Simulation summary

CsCl-type RuAl, under biaxial strain of -1.5% in the (111) plane; GGA-PBE; V/N 13.3 Å³/atom; vs experiment: unstrained RuAl (Pm-3m): volume = 13.39 Å³/atom (diffraction)
Li₂CN₂ (space group I4/mmm), ε_[001] = -1%, uniaxial; PET-OMAD-S (machine-learned potential); V/N 11.6 Å³/atom; vs experiment: unstrained Li2CN2 (I4/mmm): volume = 11.78 Å³/atom (diffraction)
B2 CoAl (space group Pm-3m), +1.5% biaxial strain in the (111) plane; r²SCAN; V/N 11.5 Å³/atom
SnSi3 (space group P3m1); revTPSS; V/N 23.5 Å³/atom
Pt2Si (space group I4/mmm), at 7.5 GPa; LDA; V/N 14.5 Å³/atom; vs experiment: Pt2Si (I4/mmm) at ambient pressure: volume = 15.49 Å³/atom (diffraction)
TaWMo (space group P3m1); PET-OMat-S (machine-learned potential); V/N 16.6 Å³/atom
TiMoN₂ (space group Imm2); GGA-PBE; V/N 9.9 Å³/atom
GaBAsSb (space group R3m); r²SCAN; V/N 20.5 Å³/atom
zinc-blende CdS (space group F-43m), -2.4% biaxial strain in the (001) plane; GGA-PBEsol; V/N 24.5 Å³/atom; vs experiment: unstrained CdS (F-43m): volume = 24.81 Å³/atom (diffraction)
B1 MgS; GGA-PBEsol; V/N 17.4 Å³/atom; vs experiment: volume = 17.61 Å³/atom (diffraction)
ScInGaN₃ (space group P3m1); BLYP; V/N 12.1 Å³/atom
BH₃ (space group Pm3̄m); LDA; V/N 5.6 Å³/atom; vs experiment: BH3 (P21/c): volume = 9.92 Å³/atom (diffraction)